Computed values

| crystal | space group | case | expt. | theory | remark | result |
|---|---|---|---|---|---|---|
| Nb₅B₂P | I4/mcm | - | - | DFT-r2SCAN | - | formation energy -0.85 eV/atom |
| Hg₄O₂BrF | Pc | - | - | r2SCAN+D4 | - | D_calc 9.48 g/cc; E_compound − E_competing phases 30 meV atom⁻¹ |
| NaEuIrH₆ | F4̄3m | - | - | DFT-r2SCAN | - | formation energy -0.64 eV/atom |
| LiCuO | P42/ncm | - | - | r2SCAN+rVV10 | - | D_calc 4.86 g/cc; E_compound − E_competing phases 53 meV atom⁻¹; crystal binding energy relative to isolated atoms 4.13 eV/atom |
| IrGe | Pnma | spin-unpolarized | IrGe (Pnma): volume 15.37 Å³/atom (diffraction) | DFT-r2SCAN | - | atomic volume 15.6 Å³ per atom |
| Cr₂TiO₆ | P2₁ | - | - | r2SCAN+rVV10 | - | formation energy -2.53 eV/atom |
| TlMnF₄ | C2/c | - | - | r2SCAN+U | - | atomic volume 15.2 Å³ per atom |
| Cs3Fe2W9O30 | Cm | - | - | r2SCAN+U | the magnetic order is undecided | max. atomic moment 3.91 Bohr magnetons; magnetic polarization J 0.12 T; E(lowest non-FM order) − E(FM) -4 meV per magnetic atom |
| Lu₅YCr₂O₁₂ | P1 | - | - | DFT-PBEsol | - | D_calc 8.28 g/cc |
| CrGeP₂ | I4̄2d | - | - | DFT-PBE | - | net magnetization 0.00 μB per atom |
| Cs2Dy4O7 | P-31m | - | - | DFT-r2SCAN | 4f moments left out | net magnetization 0.00 μB per atom |
| Ca₂LaF₇ | Imm2 | - | - | DFT-r2SCAN | - | atomic volume 13.2 Å³ per atom |
| CoNiB2 | I41md | - | - | DFT-PBE | - | shear modulus μ 136 GPa; tensile modulus 351 GPa |
| LiTlCl₂ | P6₃mc | - | - | DFT-HSE06 | - | computed smallest direct band-gap energy Eg,dir 4.36 eV |
| Na₆(SO₄)₂S | Fm3̄m | - | - | r2SCAN+rVV10 | - | atomic volume 14.1 Å³ per atom |
| AgIn₅S₈ | F4̄3m | - | - | DFT-r2SCAN | - | ion-clamped dielectric constant (r²SCAN) 7.07 |
| Ba₂SrTl | I4/m | - | - | r2SCAN+rVV10 | - | net magnetization 0.12 μB per atom |
| PbSb2Te4 | R-3m | - | - | DFT-HSE06 | - | computed energy band gap 0.81 eV |
| Gd₃ScS₆ | Pmn2₁ | - | - | DFT-PBE | - | atomic volume 21.4 Å³ per atom |
| Ti₇O₉ | P6̄ | - | - | DFT-PBE | - | atomic volume 9.5 Å³ per atom |
| KTaS₃ | Cmc2₁ | - | - | DFT-r2SCAN | - | net magnetization 0.00 μB per atom |
| KTl₂Ag₃S₃ | P6₃/mmc | - | - | DFT-HSE06 | - | computed smallest direct band-gap energy Eg,dir 0.95 eV |
| TlYS2 | P63/mmc | - | - | DFT-HSE06 | - | net magnetization 0.00 μB per atom |
| HoIrB₂ | Pnma | - | - | DFT-PBE | 4f moments left out | net magnetization 0.00 μB per atom |